Within PBE, SnCs2GeI6 (P4/m, #83) (-1% uniaxial strain along [001]) is found to have a σ (uniaxial, tension positive) of -0.312 GPa.
Within LDA, BiInO2Te (I4mm) (on the lattice of BiInO2Se) is found to have a near-Fermi-level density of states (DOS, window half-width ≈ 0.2 eV) of 0.178 states/eV per atom.
TaWMo3Cu (R3m) was studied in MACE-MPA-0 (machine-learned potential), where its compression modulus equals 243 GPa.
Ir3LaGeSi (P6_3/mmc, #194) was studied in PBEsol, where its density ρ equals 13.31 g/cm3, its avg. NN distance rNN equals 2.602 Å, its lattice parameter along the a axis equals 5.599 Å and its cell parameter along the c axis equals 7.502 Å.
W4Mo3 (Fmmm) was studied in PBEsol, where its maximum first-shell Mo–neighbour separation r_max equals 2.728 Å.
Within r2SCAN, BAlSbAs (Cm) (remark: doubtful: so small a gap may close between the k-points) is found to have a calculated band gap of 0.08 eV.
Within LAK, GaCa2Sb (Amm2, #38) is found to have a volume of 28.7 Å3/atom.
Na4Ag2SbAs (Amm2) was studied in PET-MAD-S 1.6 (machine-learned potential), where its heat of formation equals -0.46 eV atom⁻¹.
AlScN2 (Cm, #8) (-1.5% uniaxial strain along [001]) was studied in PET-OMat-S (machine-learned potential), where its volume equals 12.3 Å3/atom.
cubic TiSrO3 (+0.5% biaxial strain in the (001) plane) was studied in HSE06, where its calculated band gap equals 3.21 eV. Experimentally, unstrained TiSrO3 (Pm-3m) has a band gap of 3.2 eV (powder, photoelectrochemical photocurrent spectrum).
hcp La (P63/mmc) was studied in PET-OMat-S (machine-learned potential), where its lowest optical-branch frequency at the BZ center (negative for an imaginary mode) equals 14.02 cm^-1.
HfO2 (Pbca, #61) (+2.4% biaxial strain in the (001) plane) was studied in PBE, where its lattice parameter along the a axis equals 5.297 Å, its unit cell dimension b equals 5.444 Å, its cell parameter along the c axis equals 10.02 Å, its density ρ equals 9.674 g/cm3, its avg. NN distance rNN equals 2.106 Å and its shortest Hf–X distance (X in the first shell) equals 2.060 Å. As measured, HfO2 (Pbca) has a = 5.06, b = 10.017, c = 5.228 Å (diffraction, on the paper's own axes). As measured, unstrained HfO2 (phase not stated) has a density of 10.108 g/cm³ (X-ray diffraction).